Q: What does PBE+D3(BJ) give for BiSbTe3 (space group R3m)?
A: The unit cell dimension a is 4.329 Å, the c-axis lattice parameter is 30.10 Å, the mass density is 7.278 g/cm3, the mean NN distance is 3.062 Å and the average spacing between adjacent layers is 10.03 Å.

Task: estimate the DFT-PBEsol result for a Bi_{Zn} center (site 2 of 4) in MgSSe4Zn4 (space group R3m) (1-in-12 replacement).
Answer: unit cell dimension a 4.033 Å, c-axis lattice parameter 49.32 Å, avg. dopant–NN distance (4 neighbors) 2.826 Å and atomic volume change ΔΩ/Ω_0 3.425 %

Q: What does DFT-PBE give for a freestanding sheet of BiSbSeTe2?
A: The unit cell dimension a is 4.273 Å, the b-axis lattice constant is 7.418 Å and the out-of-plane distance between the outermost atoms is 7.434 Å.

Task: estimate the DFT-PBEsol result for Hf substituting for Zr (3-fold site) in ZrWN2 (space group P3) (1 in 9).
Answer: unit cell dimension a 5.210 Å, c-axis lattice parameter 5.839 Å, avg. dopant–NN distance (3 neighbors) 2.093 Å and atomic volume change ΔΩ/Ω_0 -0.122 %

Q: What does DFT-r2SCAN give for a Pb_{Cu} center in CaCuP (space group P6_3/mmc) (1-in-8 replacement)?
A: The unit cell dimension a is 4.046 Å, the c-axis lattice parameter is 8.225 Å, the avg. dopant–NN distance (3 neighbors) is 2.647 Å and the atomic volume change ΔΩ/Ω_0 is 5.770 %.

Task: estimate the DFT-PBEsol result for SnSiO4 (space group Cmmm) (under +0.8% of biaxial strain in the (001) plane ({001} on the underlying tetragonal axes)).
Answer: unit cell dimension a 6.329 Å, b-axis lattice constant 6.487 Å and c-axis lattice parameter 2.940 Å

Task: estimate the DFT-r2SCAN result for Ge2Si2TaTi (space group C2).
Answer: unit cell dimension a 4.898 Å, b-axis lattice constant 8.492 Å, c-axis lattice parameter 4.981 Å, mass density 7.905 g/cm3, mean NN distance 2.575 Å and β angle of the conventional unit cell 119.2 °

Q: What does DFT-PBEsol give for InAl2P3 (space group P3m1)?
A: The unit cell dimension a is 3.964 Å and the c-axis lattice parameter is 9.711 Å.

Task: estimate the DFT-r2SCAN result for BST50 (space group P4mm).
Answer: unit cell dimension a 3.950 Å and c-axis lattice parameter 7.977 Å

Task: estimate the PBE+D3(BJ) result for Bi2Te2Se (space group R-3m).
Answer: unit cell dimension a 4.296 Å, c-axis lattice parameter 29.63 Å, mass density 7.914 g/cm3, mean NN distance 3.056 Å and average spacing between adjacent layers 9.876 Å
When it is measured, a = 4.28, c = 29.86 Å and the density is 8.08 g/cm³ (kawazulite, calculated from X-ray cell).

Q: What does DFT-PBEsol give for an In_{Sn} center (12-fold site) in Co4La3Sn13 (space group Pm-3n) (1-in-26 replacement)?
A: The unit cell dimension a is 9.547 Å, the avg. dopant–NN distance (12 neighbors) is 3.261 Å and the atomic volume change ΔΩ/Ω_0 is -0.025 %.

Task: estimate the DFT-PBEsol result for CdNa2Sn (space group P6_3/mmc).
Answer: unit cell dimension a 4.964 Å and c-axis lattice parameter 10.01 Å
In the lab, CdNa2Sn (P63/mmc) shows a = 4.99, c = 10.111 Å (diffraction).